Computed values

TPSS run on hexagonal Mg2Ni (remark: doubtful: it includes the strain energy of another functional's geometry) finished: energy of formation = -0.12 eV/atom; vs measured: formation enthalpy = -12.4 kcal/mol (hexagonal, 298 K)
GW (G0W0@PBE) run on rutile-type magnesium fluoride, +3% biaxial strain in the (001) plane finished: calculated smallest direct gap = 10.90 eV; vs measured: unstrained MgF2 (P42/mnm): band gap = 12.4 eV (reflectance)